Simulation summary

Nd4InSbS9 (P43212) | PBEsol | volume: 23.2 Å3/atom [measured: volume 23.53 Å³/atom (293 K, diffraction)]
Heusler Rh₂MnSn | r²SCAN+rVV10, corrected for spin-orbit coupling | heat of formation: -0.61 eV/atom
C40 TaSi2 (P6422) | PBE0 | heat of formation: -0.55 eV/atom [measured: formation enthalpy -27.9 kcal/mol (298 K)]
tetragonal TlSe, on the r2SCAN+rVV10 structure | HSE06 | computed bandgap: 0.48 eV [measured: band gap 0.74 eV (298 K)]
CaB₆ (Pm3̄m, cubic) | revTPSS | bulk modulus: 151 GPa [measured: bulk modulus 170 GPa (powder, synchrotron XRD in a diamond anvil cell at room temperature)]
B2 MgAg | revPBE+D3 | elastic stiffness coefficient c33: 99.5 GPa | elastic stiffness coefficient c44: 64.8 GPa | elastic stiffness coefficient c66: 64.8 GPa [measured: C44 49.4 GPa (beta', single crystal, 200 K)]
rocksalt KBr | RPBE | volume: 41.5 Å3/atom [measured: volume 35.94 Å³/atom (diffraction)]
wolframite-type MnMoO4 (P2/c) | RPBE | computed bandgap: 1.06 eV
Ni2B (I4/mcm) | r²SCAN0 | a-axis length: 4.864 angstrom | c-axis lattice parameter: 4.221 angstrom [measured: a = 4.993, c = 4.249 Å (CuAl2 type)]
CsSc(SeO₃)₂ (Pnma, orthorhombic), on the r2SCAN structure | PBE0 | computed bandgap: 6.62 eV [measured: optical gap 5.2 eV (298 K, UV-vis diffuse reflectance)]
BaSm2ZnO5 (Pnma) | r²SCAN+D4 | volume: 14.5 Å3/atom [measured: volume 14.66 Å³/atom (diffraction)]
NaInTe₂ (I4/mcm, tetragonal), on the r2SCAN+rVV10 structure | HSE06 | computed bandgap: 1.34 eV
PbCl2-type ThS2 (Pnma) | PBE | volume: 22.6 Å3/atom [measured: volume 22.25 Å³/atom (diffraction)]
Li(H₂SeO₃)(HSeO₃) (Pc, monoclinic), on the r2SCAN structure | QSGW | computed minimum direct band gap: 8.68 eV [measured: optical gap 4.9 eV (single crystal, 293 K, optical absorption edge)]
Ru | r²SCAN0 | a-axis length: 2.676 angstrom | c-axis lattice parameter: 4.210 angstrom [measured: a = 2.704, c = 4.282 Å (hcp, 298 K)]
K₂ZnSn₂Se₆ (P4/ncc, tetragonal) | PBE+D3 | heat of formation: -0.71 eV/atom